{"compound": "ordered TiMoSe0.5Te3.5", "space_group": "P3m1", "method": "rev-vdW-DF2", "volume [Å³ per atom]": 25.5}
{"compound": "L12-ordered NiPt3", "method": "DFT (LDA)", "volume [Å³ per atom]": 13.7}
{"compound": "Cu2HgGeS4", "space_group": "I-42m", "system": "using the Cu2FeGeS4 cell parameters", "method": "DFT-PBEsol", "mean distance to the nearest neighbour [Å]": 2.235, "mean distance from the Hg site to its 4 nearest neighbours [Å]": 2.468}
{"compound": "NaCuCl2", "space_group": "P3m1", "method": "DFT-PBE", "theoretical band gap [eV]": 1.00}
{"compound": "MgZnO2", "space_group": "Pmn21", "system": "-1% biaxial strain in the (001) plane", "expt.": "MgZnO2 (alloy, P63mc): band gap 4.5 eV (film)", "method": "HSE06@PBE", "theoretical smallest direct gap [eV]": 3.652}
{"compound": "ordered W0.75Mo0.25S1.75Se0.25", "space_group": "P3m1", "system": "under biaxial strain of +1% in the (0001) plane", "method": "PBE+D3(BJ)", "volume [Å³ per atom]": 18.0}
{"compound": "ordered Mg1.5Zn0.5SnO4", "space_group": "R-3m", "method": "DFT-PBEsol", "electron effective mass [electron masses]": 0.24}
{"compound": "CoPtNi6", "space_group": "Pmm2", "method": "DFT-r2SCAN", "density of states within about 0.2 eV of the Fermi level [states/eV per atom]": 1.284, "spin polarisation near the Fermi level [%]": -78.05, "largest spin moment on one atom [μB]": 2.113}
{"compound": "NbMo", "space_group": "R-3m", "method": "TPSS", "density of states within about 0.2 eV of the Fermi level [states/eV per atom]": 0.904, "mean Fermi velocity [10⁵ m/s]": 5.759}
{"compound": "NiAs-type IrSn", "space_group": "P63/mmc", "system": "+4.5% uniaxial strain along [1-100]", "expt.": "unstrained IrSn (NiAs type, P63/mmc): a = 3.988, c = 5.567 Å (298 K)", "method": "DFT-PBE", "lattice constant a [Å]": 4.144, "lattice constant c [Å]": 5.626, "density [g/cm³]": 12.83, "mean distance to the nearest neighbour [Å]": 2.734, "shortest distance from Sn to its first shell of neighbours [Å]": 2.734, "longest distance from Sn to its first shell of neighbours [Å]": 2.750}
{"compound": "SrAlSiH", "space_group": "P3m1", "method": "PET-OMAD-S (machine-learned potential)", "elastic constant C44 [GPa]": 43.54, "Poisson's ratio (Hill average)": 0.192, "longitudinal speed of sound in a polycrystal [km/s]": 5.715, "transverse speed of sound in a polycrystal [km/s]": 3.529, "elastic Debye temperature [K]": 439.2}
{"compound": "CuAu-ordered In0.5Ga0.5Sb", "space_group": "P-4m2", "method": "WC", "formation energy [eV per atom]": -0.09}
{"compound": "α-Ga2O3", "space_group": "R-3c", "system": "at 6 GPa", "expt.": "Ga2O3 (α, corundum, R-3c) at ambient pressure: band gap 5.1 eV", "method": "revPBE", "theoretical band gap [eV]": 2.39}
{"compound": "NbTa2Si6", "space_group": "C222", "method": "MACE-MPA-0 (machine-learned potential)", "volume [Å³ per atom]": 14.5}
{"compound": "tetragonal SrTiO3", "space_group": "I4/mcm", "system": "[001] axis strained by +3%, remaining dimensions unchanged", "method": "DFT-PBEsol", "mean distance to the nearest neighbour [Å]": 2.106, "shortest distance from O to its first shell of neighbours [Å]": 1.955, "longest distance from O to its first shell of neighbours [Å]": 2.013}
{"compound": "Y6Co2In", "space_group": "Immm", "method": "DFT-PBE", "magnetic moment [μB per atom]": 0.00}